Calculated properties

r2SCAN-L gives a neutral Se vacancy defect (Vac_Se) (site 1 of 3) in a sheet of MoWSSe3 (36-atom cell) (remark: doubtful) an E_vac − E_VBM of 5.58 eV. WC predicts that Cs2IBr3 in Cm, no. 8 (remark: doubtful) has an electron effective mass of 1.24 m_0. r2SCAN+rVV10 gives substitutional Co on the Ni site (Co_Ni) in Ni2Rh7 in P-31m, no. 162 (1 in 6) a density of states N(E) averaged over approximately EF ± 0.4 eV of 1.287 states/eV per atom, a spin polarization ratio near the Fermi energy of -0.38 %, a total spin magnetic moment of the cell of 13.93 Bohr magnetons and a max. atomic spin moment ms of 2.231 Bohr magnetons. DFT (PBEsol) gives substitutional Te on the As site (Te_As) in In6N2P3As in Cm, no. 8 (1 in 4) (remark: doubtful) a ΔE_sub of -0.06 eV. DFT (PBEsol) predicts that ZnGdPO(11-20) surface in R-3m, no. 166 (5.8 Å film) has a surface energy γ of 1.07 J m-2. DFT (r2SCAN) predicts that a (10-10) film of PtAg5 (about 13 Å thick ({11-20} on the underlying hexagonal axes), with Hg for the outermost Ag) has a work function of 4.21 eV. WC predicts that BiSn2In2Sb in P-4m2, no. 115 (remark: doubtful) has a density of states N(E) averaged over approximately EF ± 0.4 eV of 0.319 states/eV per atom. DFT (r2SCAN) predicts that a (10-10)-oriented slab of GaIrV (about 12 Å thick (on the ordered crystal's own axes)) has a calculated VBM–CBM gap of 0.00 eV. DFT (LDA) predicts that a neutral Ir-on-Ni antisite (Ir_Ni) in Al4Cu2NiIr in Cmm2, no. 35 (32-atom cell, from the pure elements) (remark: doubtful: it includes the strain energy of another functional's geometry) has a defect formation enthalpy ΔHf of -1.33 eV. hybrid DFT (HSE06) predicts that a (110)-oriented slab of Zr4N (about 11 Å thick, with Ti for the outermost Zr) has a density of states N(E) averaged over approximately EF ± 0.2 eV of 0.399 states/eV per atom, a spin polarization ratio near the Fermi energy of 2.74 % and a max. atomic spin moment ms of 0.961 Bohr magnetons. DFT (PBEsol) gives VTl2Cl5F in I4mm, no. 107 a calculated VBM–CBM gap of 0.00 eV. DFT (r2SCAN) gives a neutral Cu vacancy defect (Vac_Cu) (next to 4 Cu, 1 Ge and 7 Zn) in Zn5Cu6Ge in P2/m, no. 10 (24-atom cell) a density of states N(E) averaged over approximately EF ± 0.4 eV of 0.249 states/eV per atom. DFT (r2SCAN) predicts that CuPSe(0 0 1) surface in Pnma, no. 62 (8.0 Å film) has a work function of 5.18 eV. DFT (PBEsol) predicts that substitutional Zn on the Nb site (Zn_Nb) in cubic perovskite NbBaO3 (1 in 8) has a ΔE_sub of 2.26 eV. hybrid DFT (HSE06) gives InSc2Y3N6(1 0 0) surface in C2/m, no. 12 (10.0 Å film) (remark: doubtful: it includes the strain energy of another functional's geometry) a surface energy γ of 2.45 J m-2. SG4 gives Cu2BeI4 in I-42m, no. 121 a calculated Eg^dir of 2.098 eV. DFT (PBEsol) predicts that substitutional Al on the Ge site (Al_Ge) in Co2MnGe in Fm-3m, no. 225 (1 in 8) has a density of states N(E) averaged over approximately EF ± 0.4 eV of 0.412 states/eV per atom, a spin polarization ratio near the Fermi energy of 68.79 %, a total spin magnetic moment of the cell of 39 Bohr magnetons and a max. atomic spin moment ms of 2.945 Bohr magnetons. r2SCAN+rVV10 gives Ni6PdCo in Cmmm, no. 65 a density of states N(E) averaged over approximately EF ± 0.4 eV of 1.036 states/eV per atom, a spin polarization ratio near the Fermi energy of -72.89 % and a max. atomic spin moment ms of 2.001 Bohr magnetons. HSE06+D3(BJ) predicts that a sheet of TiSe2 in P63/mmc (2 layers) has a calculated VBM–CBM gap of 0.00 eV. Experiment gives TiSe2 (normal phase, 3 trilayers, P-3m1) a band gap of 0.04 eV (few layers, film, 3 layers, 300 K, ARPES lineshape fitting). DFT (r2SCAN) predicts that AuPdMg3 in Cmcm, no. 63 has a formation energy per atom of -0.57 eV per atom. HSEsol+SOC gives wurtzite-derived CdGeN2(0 1 0) surface (10.3 Å film) an electron affinity χ of 4.30 eV. DFT (PBEsol) gives substitutional Mo on the W site (Mo_W) in WTaSe4 in P-6m2, no. 187 (1 in 4) (remark: doubtful: it includes the strain energy of another functional's geometry) a ΔE_sub of -0.39 eV. hybrid DFT (HSE06) gives AuTa4C3 in P63/mmc, no. 194 a density of states N(E) averaged over approximately EF ± 0.4 eV of 0.325 states/eV per atom. r2SCAN+rVV10 predicts that SnGeTe2 in Cmcm, no. 63 has an average nearest-neighbor distance around Sn (CN = 6) of 3.098 Å. DFT (PBEsol) predicts that a neutral Al vacancy defect (Vac_Al) in Al2PdPt2Zr3Mg in Cm, no. 8 (27-atom cell) has a density of states N(E) averaged over approximately EF ± 0.4 eV of 0.629 states/eV per atom. DFT (PBEsol) gives Hf2RhZn in P4/mmm a second-order elastic constant C13 of 124.0 GPa, a second-order elastic constant C33 of 195.4 GPa, a second-order elastic constant C44 of 56.09 GPa, a Poisson's ratio (Hill) of 0.359, a longitudinal sound velocity vl (polycrystalline) of 4.141 km/s and an aggregate shear-wave velocity VS of 1.943 km/s. r2SCAN+rVV10 predicts that a neutral Co vacancy defect (Vac_Co) (site 3 of 3) in AlCo5MoTa in Amm2, no. 38 (32-atom cell) has a density of states N(E) averaged over approximately EF ± 0.4 eV of 0.761 states/eV per atom. rev-vdW-DF2 predicts that TiSn2S6 in P-31m has a density of states N(E) averaged over approximately EF ± 0.4 eV of 0.275 states/eV per atom and a maximum phonon frequency at Γ (simulation cell) of 323.8 1/cm. DFT (PBEsol) gives the (100) surface of WP2 in Cmc21 (9.5 Å film) a surface energy γ of 2.66 J m-2. HISS predicts that a neutral Y-on-Cu antisite (Y_Cu) in CuNi4Y2P3 in P-4m2, no. 115 (40-atom cell) has a density of states N(E) averaged over approximately EF ± 0.4 eV of 0.280 states/eV per atom. r2SCAN+SOC predicts that a neutral Mo vacancy defect (Vac_Mo) (site 2 of 3) in AgMo5 in C2/m, no. 12 (36-atom cell) has a density of states N(E) averaged over approximately EF ± 0.4 eV of 0.677 states/eV per atom. rev-vdW-DF2 gives Sn substituting for Bi (site 2 of 2) in Sr3BiO6 in R-3 (1 in 4) a density of states N(E) averaged over approximately EF ± 0.4 eV of 1.020 states/eV per atom.